DFT results

Mg3MnRh4 intermetallic (Pmmm) | r2SCAN | shear modulus 72 GPa | Young's modulus 184 GPa
K2HfF6 (P-3m1) | r²SCAN0 | energy of formation -3.77 eV/atom
hexagonal La2O2S | AMSET without the carriers' screening of phonons (r²SCAN's bands fitted to HSE06's, with spin-orbit coupling) | mobility of holes at 900 K by AMSET 1 cm²/(V s) | peak power factor with holes at 900 K by AMSET 3.4 μW/(cm K²) | Seebeck coefficient with 10¹⁹ holes per cm³ at 900 K by AMSET 524 μV/K | peak figure of merit with holes at 900 K for an assumed lattice 0.26 | mobility of holes at 900 K by AMSET along the second-best axis 1 cm²/(V s) | rate at which polar phonons scatter holes in the pure crystal at 900 K 754.2 per ps
hafnium tin oxide (Hf3SnO8) (P-1), temperature: 300 | r2SCAN | lattice thermal conductivity in its best direction at 300 K by the Boltzmann equation in r2SCAN 7.05 W/(m K) | mean lattice thermal conductivity with one isotope of each element at 300 K by the Boltzmann equation in r2SCAN 6.54 W/(m K) | share of the heat-carrying phonons' scattering that is by four-phonon collisions at 300 K by the Boltzmann equation in r2SCAN 4.0 % | free path beyond which half of the heat is carried at 300 K by the Boltzmann equation in r2SCAN 38.5 nm | lattice thermal conductivity along a at 300 K by the Boltzmann equation in r2SCAN 6.90 W/(m K) | lattice thermal conductivity along b at 300 K by the Boltzmann equation in r2SCAN 5.84 W/(m K)
thallium dysprosium chloride (Tl2DyCl5) (Pnma) | HSE06 (remark: 4f levels left out) | computed least direct gap 4.48 eV | computed band gap with spin-orbit coupling 4.17 eV
AsInSe (Pm) | r²SCAN+rVV10 | energy of formation -0.38 eV/atom
barium aluminum iodide (Ba5AlI4) (I4/m), (121) surface | r2SCAN | work function 2.11 eV
Ge3Si (P-4m2) | r²SCANh | net moment 0.00 μB/atom
Ba2H6NiO6 (P21/c) | r²SCAN+U | shear modulus 19 GPa | Young's modulus 49 GPa
Cl6Li2Te (P-31m) | G0W0 from r²SCAN | electrons' onset of fast impact ionisation by G0W0 5.32 eV | computed band gap by G0W0, as the ionisation rates use it 4.22 eV | holes' onset of fast impact ionisation by G0W0 10.5 eV | lifetime of electrons 15 eV above the conduction bottom by G0W0 0.90 fs
Al3SnO6 (R-3) | r2SCAN | net moment 0.00 μB/atom
HfZrC (C2/m), (100) surface | r2SCAN | work function 4.50 eV
calcium gadolinium telluride (CaGd2Te4) (P2/m) | Boltzmann equation in r²SCAN (remark: without scattering by spins) | ratio of the best direction's lattice thermal conductivity to the worst's at 300 K by the Boltzmann equation in r2SCAN 2.19 | lattice thermal conductivity in r2SCAN at 300 K in the worst direction 1.60 W/(m K) | mean lattice thermal conductivity at 300 K by the Boltzmann equation in r2SCAN 2.64 W/(m K)
brownmillerite-type Fe2O5Sr2 (Ima2) | r²SCAN+U+rVV10 (remark: without LO-TO splitting) | top optical phonon 699 cm-1; vs observed: highest zone-centre phonon = 660 cm⁻¹ (Raman)
CaZn2P2 (P-3m1) | an optimally tuned hybrid (PBE-based, with a spin-orbit correction) | computed excess of the least direct gap over the band gap, by the optimally tuned hybrid 0.39 eV
lithium tin telluride (LiSn2Te3) (Immm) | r²SCAN+rVV10, with independent particles | film's extinction coefficient k at 248 nm 1.96 | film's refractive index n at 248 nm 1.23